Computed values

When Ga4BAs5 (space group No. 119) is calculated with PET-OMat-S+D3(BJ) (machine-learned potential), the G_VRH is 44.83 GPa, the aggregate Young's modulus Y (VRH) is 112.5 GPa, the second-order elastic constant C11 is 143.4 GPa, the second-order elastic constant C12 is 32.12 GPa, the second-order elastic constant C13 is 51.58 GPa and the second-order elastic constant C33 is 129.7 GPa.
We ran PBEsol+D3 on BeAlGaTe3Se (space group P1) and found that its directionally averaged hole effective mass (harmonic mean) is 0.284 m_0.
We ran r2SCAN on In3SbTe2 (space group Immm) (remark: without LO-TO splitting) and found that its top zone-centre optical mode is 126 cm^-1.
When TiFeIrIn (space group No. 216) is calculated with r2SCAN, the lattice constant a is 6.179 Å, the volumetric mass density is 11.56 g/cm³ and the ⟨dNN⟩ is 2.676 Å.
We ran rSCAN on Al4P3As (space group No. 115) (-1% isotropic strain within the (001) plane) and found that its calculated minimum vertical band gap is 1.843 eV.
We ran PBEsol on HSE06 bands+SOC on B2NP (space group I-42d) and found that its orientation-averaged electron mobility at 300 K is 684.1 cm²/(V s), its μe,ab (300 K) is 794.1 cm²/(V s), its mobility of electrons parallel to the c axis at T = 300 K is 464.0 cm²/(V s), its average electron mobility in the strained plane at 300 K is 794.1 cm²/(V s), its out-of-plane component of the electron mobility μn under in-plane strain (300 K) is 464.0 cm²/(V s) and its μp at 300 K (isotropic average) is 120.6 cm²/(V s).
We ran HSE06 on SiGe (space group P3m1) (at 6 GPa) (remark: without LO-TO splitting) and found that its top zone-centre optical mode is 447 cm^-1. Experimentally, Si0.5Ge0.5 (diamond-type random alloy, Fd-3m) has a highest zone-centre phonon of 490 cm⁻¹ (film, 300 K, Raman scattering).
When BaInAlGe2 (space group No. 156) is calculated with r2SCAN, the calculated VBM–CBM gap is 0.00 eV.
When BaGeF6 (space group No. 166) is calculated with HSE06, the cell volume per atom is 14.1 Å3/atom. In the lab, it shows a volume of 13.63 Å³/atom (diffraction).
When TiIrCoAl (space group No. 216) (P = 12 GPa) is calculated with SevenNet-l3i5 (machine-learned potential), the lowest zone-center optical phonon frequency (negative if imaginary) is 136.5 cm^-1.
When GdScO3 (space group Pnma) (-3% uniaxial strain along [001]) is calculated with rigid-ion Morse (force field), the lowest zone-center optical phonon frequency (negative if imaginary) is 70.61 cm^-1.
We ran r2SCAN on LiZnGe (space group No. 216) and found that its cell volume per atom is 16.1 Å3/atom. In experiments on LiZnGe (P-6m2), the volume is 16.49 Å³/atom (diffraction).